First-principles data

With RPBE, we obtain for LuNi5 (P6/mmm) (+1.12% shear strain between [0001] and [11-20]) a net magnetic moment μ of 0.28 μB/atom.
Calculations on Cu3Au-type MnZn3 (on the lattice of TiZn3) with DFT-LDA yield a net magnetic moment μ of 0.65 μB/atom.
With r²SCAN, we obtain for CuIn2GeO6 (P-6m2) a net magnetic moment μ of 0.12 μB/atom.
Calculations on monoclinic Li2MnO3 (at 12 GPa) with GGA-PBEsol yield a net magnetic moment μ of 0.00 μB/atom.
With r²SCAN, we obtain for CoPdCuIn (F-43m, no. 216) a net magnetic moment μ of 0.46 μB/atom.
Calculations on V2TaNbO8 (Pm, no. 6) (spins alternating (010) planes) with r2SCAN+rVV10 yield a net magnetic moment μ of 0.00 μB/atom.
With GGA-PBEsol, we obtain for RuH3 (R-3c) a net magnetic moment μ of 0.00 μB/atom.
Calculations on MnFe2CoNi8 (Pmm2, no. 25) (+2.4% uniaxial strain along [010]) with GGA-PBE yield a net magnetic moment μ of 1.30 μB/atom.
Calculations on Fe3Co3Pt2 (Pmmm) with GGA-PBEsol yield a net magnetic moment μ of 1.76 μB/atom.
Calculations on LiSrTiH6 (F-43m, no. 216) (-3% uniaxial strain along [111], other dimensions held) with RPBE yield a net magnetic moment μ of 0.11 μB/atom.
In the lab, unstrained Cu2MnSnS4 (I-42m) shows a saturation moment per atom of 0.5875 μB (in a saturating field, 1.4 K, vibrating-sample magnetometry). With GGA-PBEsol, we obtain for stannite copper manganese tin sulfide (+1% biaxial strain in the (110) plane) a net magnetic moment μ of 0.60 μB/atom.
In experiments on Co (Fm-3m), the saturation moment per atom is 1.7 μB (close-packed cubic). With GGA-PBE, we obtain for fcc cobalt metal a net magnetic moment μ of 1.67 μB/atom.